DFT results

Task: estimate the PET-MAD-S 1.6 (machine-learned potential) result for Hg2Zn3S3Se2 (No. 160).
Answer: Hill-averaged shear modulus G_H 21.59 GPa, E_VRH 57.80 GPa, elastic stiffness c11 83.38 GPa, elastic stiffness c12 43.92 GPa, elastic stiffness c13 43.01 GPa and elastic stiffness c33 116.0 GPa

Task: estimate the DFT-r2SCAN result for Sn5SSe2Te2 (No. 160).
Answer: Hill-averaged shear modulus G_H 16.74 GPa, E_VRH 42.64 GPa, elastic stiffness c11 78.31 GPa, elastic stiffness c12 22.07 GPa, elastic stiffness c13 21.42 GPa and elastic stiffness c33 29.58 GPa

Q: What does PET-OMAD-S (machine-learned potential) give for HfZr2GeO8 (No. 12)?
A: The Hill-averaged shear modulus G_H is 100.9 GPa, the E_VRH is 260.2 GPa, the Hill-averaged Poisson ratio is 0.290, the speed of sound (longitudinal, polycrystalline) is 7.187 km/s, the S-wave velocity of the polycrystalline material is 3.909 km/s and the elastic-constant Debye temperature T_D is 570.7 K.

Task: estimate the MACE-MPA-0 (machine-learned potential) result for CuZr3N4 (No. 139).
Answer: Hill-averaged shear modulus G_H 82.31 GPa, E_VRH 214.1 GPa, elastic stiffness c11 316.4 GPa, elastic stiffness c12 146.9 GPa, elastic stiffness c13 121.8 GPa and elastic stiffness c33 227.4 GPa

Task: estimate the SevenNet-0 (machine-learned potential) result for Mg5Se4Te (No. 160).
Answer: Hill-averaged shear modulus G_H 17.08 GPa, E_VRH 45.23 GPa, elastic stiffness c11 71.66 GPa, elastic stiffness c12 31.30 GPa, elastic stiffness c13 26.61 GPa and elastic stiffness c33 73.11 GPa

Q: What does PET-OMAD-S (machine-learned potential) give for Cr (No. 229)?
A: The Hill-averaged shear modulus G_H is 92.89 GPa, the E_VRH is 247.6 GPa, the elastic stiffness c11 is 429.6 GPa, the elastic stiffness c12 is 155.4 GPa, the elastic stiffness c44 is 71.24 GPa and the maximum zone-centre phonon frequency ω_max of the modelled cell is 290.0 cm-1.
As measured, it has a shear modulus of 115 GPa (handbook value), a Young's modulus of 279 GPa (293 K), a C11 of 348.4 GPa (bcc, 300 K), a C12 of 70.2 GPa (bcc, 300 K) and a C44 of 100.8 GPa (bcc, single crystal, 298 K).

Q: What does MACE-MPA-0 (machine-learned potential) give for LaPdGeN (No. 129)?
A: The Hill-averaged shear modulus G_H is 45.86 GPa, the E_VRH is 119.1 GPa, the elastic stiffness c11 is 124.8 GPa, the elastic stiffness c12 is 68.76 GPa, the elastic stiffness c13 is 79.71 GPa and the elastic stiffness c33 is 212.7 GPa.

Task: estimate the PET-OMat-S (machine-learned potential) result for MoAg (No. 38).
Answer: Hill-averaged shear modulus G_H 53.43 GPa, E_VRH 140.0 GPa, Hill-averaged Poisson ratio 0.310, speed of sound (longitudinal, polycrystalline) 4.418 km/s, S-wave velocity of the polycrystalline material 2.316 km/s and elastic-constant Debye temperature T_D 300.0 K

Task: estimate the PET-OMAD-S (machine-learned potential) result for Ti4AlAg3 (No. 139).
Answer: Hill-averaged shear modulus G_H 35.26 GPa, E_VRH 96.30 GPa, maximum zone-centre phonon frequency ω_max of the modelled cell 301.9 cm-1, alloy formation enthalpy from the P4/mmm parent compounds TiAl and TiAg 8.574 meV atom⁻¹, Hill-averaged Poisson ratio 0.365 and speed of sound (longitudinal, polycrystalline) 4.878 km/s

Task: estimate the PET-MAD-S 1.6 (machine-learned potential) result for CaScTaIr2 (I-4m2).
Answer: Hill-averaged shear modulus G_H 31.51 GPa, E_VRH 86.72 GPa, elastic stiffness c11 158.8 GPa, elastic stiffness c12 86.60 GPa, elastic stiffness c13 94.69 GPa and elastic stiffness c33 185.6 GPa

Q: What does PET-OMAD-S (machine-learned potential) give for Cd2Mg2SeTe3 (No. 160)?
A: The Hill-averaged shear modulus G_H is 11.35 GPa, the E_VRH is 31.06 GPa, the elastic stiffness c11 is 57.88 GPa, the elastic stiffness c12 is 31.38 GPa, the elastic stiffness c13 is 28.10 GPa and the elastic stiffness c33 is 64.22 GPa.

Q: What does PET-OMat-S (machine-learned potential) give for ScNb2Mn3 (No. 123)?
A: The Hill-averaged shear modulus G_H is 62.47 GPa, the E_VRH is 164.1 GPa, the elastic stiffness c11 is 279.1 GPa, the elastic stiffness c12 is 88.30 GPa, the elastic stiffness c13 is 79.39 GPa and the elastic stiffness c33 is 267.6 GPa.